CsRbCu₂SbP in P3̄m1, #164 by SOGGA -> mean density of states in a window of roughly ±0.4 eV centred on E_F 0.648 states/eV per atom
Nb₃B₄ in Immm, #71, (100) biaxial strain, ε = +2% by hybrid DFT (HSE06) -> calculated bandgap 0.00 eV; vs measured: unstrained Nb3B4 (Immm): band gap 0 eV (metallic, no gap)
CdGaAlSe₂TeS in P1, #1 by DFT (r2SCAN) -> effective mass of electrons 0.20 m_e
Cd6S2SeTe3 in P3m1 by hybrid DFT (HSE06) -> calculated bandgap 0.88 eV
B2 lead sulfide, under an applied pressure of 1.5 GPa by hybrid DFT (HSE06) (remark: doubtful) -> mean density of states in a window of roughly ±0.2 eV centred on E_F 0.133 states/eV per atom
Na₃Mn₂BiO₆ in C2/m, #12, under an applied pressure of 10 GPa by PBE0-1/3 -> calculated bandgap 3.73 eV
SrRhIrGe₂ in I4̄m2, #119 by vdW-DF-cx -> volume 18.9 Å3/atom
HfTaSi in P6̄2m, #189 by DFT (LDA) -> mean density of states in a window of roughly ±0.2 eV centred on E_F 0.906 states/eV per atom
Hf₂TaRu in P4/mmm, #123 by MACE-MPA-0 (machine-learned potential) -> C44 53.75 GPa, polycrystalline Poisson's ratio ν (Hill average) 0.358, longitudinal acoustic velocity (polycrystalline average) 4.140 km/s, polycrystalline shear wave velocity 1.945 km/s, elastic Debye temperature θ_D 246.1 K
YPdGa in P6̄2m, #189, (0001) biaxial strain, ε = -1.6% by DFT-PBEsol -> volume 18.8 Å3/atom
HfNbPtS6 in P3m1, +2% uniaxial strain along [11-20] by r2SCAN+D3(BJ) -> R(589 nm) 36.22 %, n(589 nm) 3.717, imaginary refractive index (589 nm) 1.030, n(193 nm) 2.169, imaginary refractive index (193 nm) 1.801
BeHgZn₂Se₄ in R3m, #160 by hybrid DFT (HSE06) -> calculated lowest direct bandgap 1.342 eV
YPt₂Al in P6₃/mmc, #194 by DFT (r2SCAN) -> volume 18.6 Å3/atom
silicon by DFT (r2SCAN) -> volume 20.1 Å3/atom; vs measured: volume 20.02 Å³/atom (diffraction)
Fr₄CaP₂ in R3̄m, #166 by DFT (r2SCAN) -> C33 26.23 GPa, C44 2.87 GPa, polycrystalline Poisson's ratio ν (Hill average) 0.356, longitudinal acoustic velocity (polycrystalline average) 1.916 km/s, polycrystalline shear wave velocity 0.905 km/s, elastic Debye temperature θ_D 80.48 K
TiNb₃C₃ in R3m, #160 by DFT (r2SCAN) -> unit-cell edge length a 3.115 Å, c-axis length 30.68 Å, crystal density 7.005 g/cc, mean nearest-neighbor separation 2.175 Å
YLu₂Au₃ in P4/mmm, #123 by LAK -> R(589 nm) 53.77 %, n(589 nm) 1.308, n(193 nm) 1.872, imaginary refractive index (193 nm) 1.923
Ta3N5 in Cmcm by hybrid DFT (HSE06) -> calculated bandgap 2.22 eV
ZnTe in P-3m1 by LDA (VWN) -> effective mass of electrons 0.12 m_e; vs measured: ZnTe (phase not stated): electron mass 0.122 m_e (3.5 K, cyclotron resonance)
In₂AlN₃ in P3m1, #156 by WC -> calculated lowest direct bandgap 0.328 eV
naquite (iron monosilicide) by hybrid DFT (HSE06) -> calculated bandgap 1.47 eV; vs measured: band gap 0.05 eV (B20, at low temperature, approximate)
KTlInF₇ in Immm, #71, Imm2 ordering, 100% unlike pairs by DFT-PBEsol -> effective mass of electrons 0.46 m_e
LuZnSn2 in P4/nmm by WC -> calculated bandgap 0.00 eV
InCuSnS3 in Ama2 by DFT-PBEsol -> formation energy per atom -0.41 eV atom⁻¹